Simulation summary

compound, space group, case, method, remark, cell volume per atom [Å3/atom], measured
triclinic Ta3Nb5AlGaGe2, "P1, No. 1", -, AM05, -, 17, -
rhombohedral HgZn2S3, "R3m, No. 160", -, r2SCAN, -, 22, -
cubic BaPbO3, -, -, PBEsol, -, 16, BaPbO3 (C2/m): volume = 15.47 Å³/atom (diffraction)
monoclinic Hf2ZrS2Se4, "C2/m, No. 12", -1% equibiaxial strain in (001), HSE06+D3(BJ), -, 23, -
orthorhombic NbSi, "Pnma, No. 62", -, r2SCAN, -, 15, -
anatase TiO2, -, +0.8% equibiaxial strain in (001), GFN1-xTB (tight binding), -, 10, "unstrained TiO2 (I41/amd): volume = 11.37 Å³/atom (298 K, diffraction)"
cubic NiAlP, "F-43m, No. 216", -, SG4, -, 13, -
cubic AlVO4, "F-43m, No. 216", -, SCAN, -, 21, -
trigonal Cd2HgS2Te, "P3m1, No. 156", -, r2SCAN, -, 29, -
tetragonal MoRu3Si2, "P4/mmm, No. 123", -, LDA, -, 13, -
orthorhombic WSnO4, "Pnna, No. 52", -, r²SCAN+SOC, -, 14, volume = 13.65 Å³/atom (diffraction)
YWN3, Pm, +2.4% biaxial strain in the (001) plane, PET-OMat-S (machine-learned potential), -, 16, -
tetragonal BaInGa3, "I-4m2, No. 119", -, PET-MAD-S 1.6 (machine-learned potential), -, 24, -
A15 Nb3Sb, -, -, PET-OMAD-S (machine-learned potential), -, 18, volume = 18.19 Å³/atom (diffraction)
trigonal Ba2TiMnSe6, "P-3m1, No. 164", +2.25% equibiaxial strain in (0001), HSE06, not the ground state, 27, -
monoclinic BiSb3Te6, "Cm, No. 8", -, rVV10, -, 35, -